First-principles data

We ran DFT-PBE on orthorhombic MnFe4Co3 (Cmm2) ((001)-plane biaxial strain: +1.5%, cell clamped out of plane) (remark: doubtful) and found that its energy relative to the unstrained cell is 6.546 meV/atom. We ran DFT-r2SCAN on hexagonal ZrCo6Ge3Si3 (P-6m2) (biaxial ε∥ = +1.6%, (0001) plane) and found that its energy relative to the unstrained cell is 6.670 meV/atom and its mean in-plane stress, positive in tension is 5.358 GPa. We ran MS2 on cubic Sn2Cu (Fm-3m) and found that its volume is 21.5 Å³ per atom. When trigonal HfMo5CN5 (P3m1) (biaxial ε∥ = -1.5%, (11-20) plane) is calculated with PET-OMAD-S (machine-learned potential), the volume is 10.0 Å³ per atom. When monoclinic ordered Sn0.5Ge0.5O2 (P21/c) (biaxial ε∥ = +2%, (001) plane) is calculated with DFT-PBE, the mean electron mass is 0.17 electron masses. When TaW6 (C2/m) (-1.2% biaxial strain in the (001) plane) is calculated with r²SCAN+SOC (remark: doubtful: the k-mesh, or the interpolation on it, may be too coarse), the density of states within about 0.2 eV of the Fermi level is 0.350 states/eV per atom. When monoclinic ordered Ta0.2Nb0.8C (C2/m) (at the lattice parameters of TaNb4N5) is calculated with DFT-PBE, the computed band gap is 0.00 eV. We ran DFT-PBE on orthorhombic Sn2SiC (Pmm2) (at the lattice parameters of Ge2SiC) and found that its density of states within about 0.2 eV of the Fermi level is 0.223 states/eV per atom and its mean Fermi velocity is 9.133 10⁵ m/s. We ran DFT-PBE on a sheet of TaSnSe4 and found that its work function is 5.28 eV. When RbAsF6 (R-3) (at 12 GPa) is calculated with PET-OMat-S+D3(BJ) (machine-learned potential), the volume is 12.3 Å³ per atom. When rhombohedral CaNiO2 (R-3m) is calculated with rigid-ion Morse (force field) (remark: doubtful: it relaxed to a cell whose proportions differ from the given one's by over 8%), the shear modulus (Hill average) is 71.99 GPa, the Young's modulus (Hill average) is 185.4 GPa, the elastic constant C11 is 217.1 GPa, the elastic constant C12 is 107.4 GPa, the elastic constant C13 is 99.53 GPa and the elastic constant C33 is 264.2 GPa. When tetragonal Al2GaBAs4 (P-42m) (biaxial ε∥ = -1.2%, (001) plane) is calculated with DFT-PBEsol, the mean electron mass is 0.23 electron masses. We ran DFT-PBEsol on tetragonal scheelite BiVO4 (I41/a) (-0.75% uniaxial strain along [110]) and found that its lattice constant c is 11.60 Å, its density is 7.134 g/cm³, its mean distance to the nearest neighbour is 1.840 Å, its shortest distance from Bi to its first shell of neighbours is 2.408 Å, its longest distance from Bi to its first shell of neighbours is 2.462 Å and its mean transverse strain is 0.261 %. In experiments on unstrained BiVO4 (pucherite, Pbcn), the density is 6.57 g/cm³ (calculated from X-ray cell). In experiments on unstrained BiVO4 (tetragonal scheelite type, I41/a), a = 5.147, c = 11.722 Å. When hexagonal ordered Sn0.75Si0.25 (P-6m2) is calculated with DFT-PBEsol, the density of states within about 0.2 eV of the Fermi level is 0.152 states/eV per atom. When rhombohedral NiFe (R-3m) is calculated with DFT-r2SCAN, the volume is 11.2 Å³ per atom. Measurements on NiFe (P4/mmm) find a volume of 11.49 Å³/atom (diffraction). When alpha-aluminum oxide (R-3c) is calculated with DFT (LDA), the volume is 8.3 Å³ per atom. In experiments on it, the volume is 8.47 Å³/atom (diffraction).